First-principles data

vdW-DF3-opt2 gives L12 Ir₃V a ΔHf of -0.49 eV atom⁻¹. DFT-PBEsol predicts that BiCaKI₆ (P312) ((0001)-plane biaxial strain: -0.8%) has an average volume per atom of 44.8 Å³/atom. DFT-HSE06 predicts that Ca2RhPt3 (R-3m) (+2.25% shear strain between [1-100] and [0001]) has a frequency of the lowest Γ-point optical mode (negative values denote imaginary frequencies) of 76.12 cm^-1. Experiment gives BiVO4 (C2/c) a highest zone-centre phonon of 826 cm⁻¹ (monoclinic scheelite (clinobisvanite), powder, Raman spectroscopy). DFT-PBEsol gives clinobisvanite (BiVO₄) (remark: without LO-TO splitting) a top zone-centre optical mode of 809 cm^-1.